First-principles data

Hartree-Fock run on NbScO₄ (Pnc2) finished: theoretical electronic band gap = 13.67 eV; vs lab value: NbScO4 (monoclinic wolframite-type, P2/c): band gap 4.8 eV (powder, UV-vis diffuse reflectance)
HSE06+D3(BJ) run on ordered HfS₁.₂₅Te₀.₇₅ (Pm), uniaxial strain ∥ [100]: +1.6% finished: V/N = 24.5 A^3/atom
rVV10 run on ordered W₀.₅Mo₀.₅Se₂ (R3m) finished: heat of formation = -0.53 eV per atom
DFT (r2SCAN) run on AlGaZnS₂O₂ (C2), (001)-plane biaxial strain: +1% finished: E(ε) − E(0) = 1.761 meV atom⁻¹, mean in-plane normal stress in the tension-positive convention = 1.694 GPa
SCAN+rVV10 run on C15b Laves phase SnCu₄Mg, (001)-plane biaxial strain: +2% finished: electronic density of states near the Fermi level (within about 0.2 eV) = 0.142 states/eV per atom, E(ε) − E(0) = 5.572 meV atom⁻¹, mean in-plane normal stress in the tension-positive convention = 3.828 GPa
DFT (r2SCAN) run on Ti2Ir3Al (P4/mmm) finished: incompressibility = 247 GPa
DFT (r2SCAN) run on Sc₂SiS (R-3m) finished: V/N = 19.2 A^3/atom
DFT (PBEsol) run on AgBa₂O₂F (R-3m) finished: Voigt–Reuss–Hill shear modulus = 12.82 GPa, modulus of elasticity (Hill average) = 35.47 GPa, C11 = 78.72 GPa, C12 = 51.91 GPa, C13 = 39.26 GPa
vdW-DF3-opt2 run on Na2Mg2PAs (P4mm) finished: theoretical electronic band gap = 1.29 eV
PET-OMat-S (machine-learned potential) run on VWNb₂C₄ (P3m1) finished: incompressibility = 299 GPa
DFT (r2SCAN) run on Zn₃AgMg₂ (R-3m) finished: electronic density of states near the Fermi level (within about 0.4 eV) = 0.239 states/eV per atom
r2SCAN+SOC run on LaZrGe (P4/nmm) finished: electronic density of states near the Fermi level (within about 0.2 eV) = 1.252 states/eV per atom
LAK run on PbMg₂SiPAs₃ (P1) finished: theoretical electronic band gap = 0.93 eV
optPBE-vdW run on AlGaZn₂Li (F222) finished: V/N = 18.2 A^3/atom
r2SCAN+D4 run on cubic perovskite SrSiO₃, under 5 GPa pressure finished: static dielectric constant ε_0 = 17.2; vs lab value: SrSiO3 (C2/c) at ambient pressure: static permittivity 7 (approximate value)
DFT (PBEsol) run on Zn₄CaSi₃ (P4/mmm) (remark: without LO-TO splitting) finished: maximum zone-center phonon frequency (no LO-TO splitting) = 436 cm-1
DFT (r2SCAN) run on Ga₃In₄N₃As₄ (R3m) finished: V/N = 20.3 A^3/atom
hybrid DFT (HSE06) run on B11 CuTi, (100)-plane biaxial strain: +2.4% finished: electronic density of states near the Fermi level (within about 0.2 eV) = 0.464 states/eV per atom, ⟨v_F⟩ = 4.688 10⁵ m/s, E(ε) − E(0) = 9.451 meV atom⁻¹, mean in-plane normal stress in the tension-positive convention = 4.400 GPa
AK13 run on AsNO (P3₂) finished: theoretical electronic band gap = 3.15 eV
DFT (PBEsol) run on Ta₄CO (C2/m), at the lattice parameters of Ta₄CN finished: lowest zone-center optical phonon frequency (negative if imaginary) = 53.50 cm-1
hybrid DFT (HSE06) run on SnO₂ (I4/m), at the lattice parameters of PbO₂ (remark: without LO-TO splitting) finished: maximum zone-center phonon frequency (no LO-TO splitting) = 630 cm-1; vs lab value: unstrained SnO2 (rutile, P42/mnm): highest zone-centre phonon 782 cm⁻¹ (single crystal, B2g)
MACE-MPA-0 (machine-learned potential) run on AuK₃RbICl₂ (Pm) finished: isotropic aggregate V_S = 1.452 km/s, Debye temperature derived from elastic moduli = 143.0 K
DFT (r2SCAN) run on ordered Ba₀.₅Sr₀.₅Pd₂Sn₂ (P-1) finished: heat of formation = -0.74 eV per atom
Hartree-Fock run on Tl₂CaI₄ (C2/m), under 2 GPa pressure finished: theoretical electronic band gap = 8.57 eV
MACE-MPA-0 (machine-learned potential) run on Zn₂SrO₃ (Immm) finished: Voigt–Reuss–Hill shear modulus = 56.24 GPa, modulus of elasticity (Hill average) = 145.8 GPa, Hill-averaged Poisson ratio = 0.296, longitudinal sound speed in the polycrystalline material = 5.816 km/s, isotropic aggregate V_S = 3.132 km/s, Debye temperature derived from elastic moduli = 444.3 K
DFT (r2SCAN) run on AlCo₃Ti₂ (R-3m) finished: density = 6.592 g/cm^3, average nearest-neighbor distance = 2.467 Å, unit-cell edge length a = 4.821 Å, cell parameter along the c axis = 11.24 Å, ⟨d⟩ from the Ti site to its 16 NNs = 2.813 Å
HSE12 run on NbTe (P-6m2) finished: theoretical electronic band gap = 0.00 eV
DFT (PBEsol) run on TaW₄N₅ (P-6m2) finished: intrinsic resistivity at 300 K = 44.8 μΩ·cm
DFT (r2SCAN) run on BaSiP₂O₈ (C2/m), under 1.5 GPa pressure (remark: without LO-TO splitting) finished: maximum zone-center phonon frequency (no LO-TO splitting) = 1220 cm-1
PET-OMat-S (machine-learned potential) run on Zr4PbGe (Imma) finished: lowest zone-center optical phonon frequency (negative if imaginary) = 48.23 cm-1
DFT (PBEsol) run on V₂Ta₅ (R-3m) (remark: without LO-TO splitting) finished: maximum zone-center phonon frequency (no LO-TO splitting) = 210 cm-1
optB86b-vdW run on InNi₅Te (P4/mmm) finished: V/N = 14.1 A^3/atom